{"compound": "SnHfSi₂O₇", "space_group": "C2, #5", "method": "SCAN", "calculated maximum gap around the Fermi energy [eV]": 3.386, "calculated ε(lowest unoccupied) − ε(highest occupied) [eV]": 3.386}
{"compound": "YLu₂ScO₆", "space_group": "R3, #146", "system": "O-site P (site 1 of 2), 1 out of 24", "method": "HSE06 hybrid DFT", "calculated maximum gap around the Fermi energy [eV]": 2.555, "calculated ε(lowest unoccupied) − ε(highest occupied) [eV]": 1.572, "M_tot per cell [Bohr magnetons]": 1, "maximum spin magnetic moment on a single atom [Bohr magnetons]": 0.456}
{"compound": "BaHf₃N₄", "space_group": "P6₃/mmc, #194", "system": "Hf-site Ti (site 2 of 2), 1 out of 18", "method": "optPBE-vdW", "N(E) within ~0.4 eV of E_F [states/eV per atom]": 0.282}
{"compound": "Cu₂₁SiGe₂", "space_group": "Immm, #71", "method": "vdW-DF2", "N(E) within ~0.4 eV of E_F [states/eV per atom]": 0.276}
{"compound": "LiPdH(110) slab", "space_group": "P4/mmm, #123", "system": "15.6 Å thick layer", "method": "r2SCAN+SOC", "calculated band gap [eV]": 0.00}
{"compound": "CaPb2Te3", "space_group": "Immm", "system": "(010) surface, 16.0 Å film", "method": "HSE06 hybrid DFT", "calculated lowest direct band-gap energy E_dir [eV]": 1.852}
{"compound": "CaZnP(110) slab", "space_group": "C2/m, #12", "system": "14.9 Å thick layer", "method": "BEEF-vdW", "remark": "doubtful: it includes the strain energy of another functional's geometry", "surface energy per unit area [J m⁻²]": 1.00}
{"compound": "Au₃Cu₁₃", "space_group": "Amm2, #38", "method": "PBEsol+D3(BJ)", "N(E) within ~0.4 eV of E_F [states/eV per atom]": 0.295}
{"compound": "YSc2ZrSb2", "space_group": "I4mm", "system": "(100) surface, 6.2 Å film", "method": "r2SCAN+SOC", "remark": "doubtful: it includes the strain energy of another functional's geometry", "surface energy per unit area [J m⁻²]": 1.20}
{"compound": "ε-InSe", "space_group": "P6̄m2, #187", "system": "isolated sheet, thickness of 3 layers", "method": "rev-vdW-DF2", "calculated lowest direct band-gap energy E_dir [eV]": 0.733, "experiment": "InSe (P-6m2): optical gap 1.9 eV (film, 2 layers, 300 K, photoluminescence)"}
{"compound": "Ca₂Y₂Au₃", "space_group": "R3̄m, #166", "method": "PET-MAD-S 1.6 (machine-learned potential)", "Voigt–Reuss–Hill shear modulus [GPa]": 22.50, "aggregate Young's modulus Y (VRH) [GPa]": 59.08, "C11 [GPa]": 81.65, "C12 [GPa]": 39.25, "C13 [GPa]": 38.22, "C33 [GPa]": 78.73}
{"compound": "Ni₅Cu₄", "space_group": "I4/mmm, #139", "method": "r2SCAN meta-GGA", "N(E) within ~0.2 eV of E_F [states/eV per atom]": 0.963, "spin polarization near the Fermi level [%]": -63.93}